Calculated properties

According to SevenNet-0 (machine-learned potential), Cr2 Mn1 P3 [P-3m1] (remark: doubtful: it relaxed to a cell whose proportions differ from the given one's by over 8%) has a formation energy of -0.57 eV/atom.
At the DFT-PBEsol level, Pb2 S1 Se1 [P4/nmm] (under biaxial strain of +1.5% in the (001) plane, other dimensions fixed) (remark: doubtful: the gap is so narrow that the bands may be inverted) shows a mean electron effective mass of 0.12 m_e.
At the DFT (LDA) level, an isolated sheet of Br5 Ca1 Cl1 Ge1 shows an electron affinity of 5.78 eV.
At the PET-OMat-S (machine-learned potential) level, C2 Nb1 Ta1 [P-6m2] shows a bulk modulus of 288 GPa.
According to DFT-PBE, Bi1 Ga6 Sb5 [P-4m2] has a density of 5.597 g/cm³, a mean distance to the nearest neighbour of 2.703 Å, a lattice constant a of 4.424 Å, a lattice constant c of 18.73 Å and a mean distance from the Ga site to its 4 nearest neighbours of 2.708 Å.
At the DFT-PBEsol level, Ag1 Te2 V1 [R-3m] (remark: not the ground state) shows a formation energy of -0.06 eV/atom.
At the revPBE level, Co2 Ni1 Ru1 Si8 [C2/m] (ε_biax = +1% in the (010) plane) shows an energy relative to the unstrained cell of 1.897 meV/atom and a mean in-plane stress, positive in tension of 1.960 GPa.
Experiment gives ZnSe (F-43m) a volume of 22.76 Å³/atom (diffraction). At the PET-OMat-S (machine-learned potential) level, zinc-blende ZnSe [F-43m] shows a volume of 23.6 Å³/atom.
At the DFT-PBEsol level, Ag2La2Si3O10 [I4/mmm] (remark: without LO-TO splitting) shows a highest zone-center phonon frequency of 985 cm-1.
At the DFT (LDA) level, O5 Ta1 V1 [Pmm2] (under +4.5% shear between [010] and [001]) shows a mean electron effective mass of 2.05 m_e.
Experimentally, unstrained RbF (Fm-3m) has a volume of 22.43 Å³/atom (diffraction). At the PET-MAD-S 1.6 (machine-learned potential) level, rock salt RbF [Fm-3m] (ε_biax = -2% in the (110) plane) shows a volume of 21.8 Å³/atom.
According to DFT-r2SCAN, Pb5 S4 Se2 Sn1 [C2/m] (under uniaxial strain of +3% in the [010] direction, other dimensions fixed) has a mean electron effective mass of 0.17 m_e.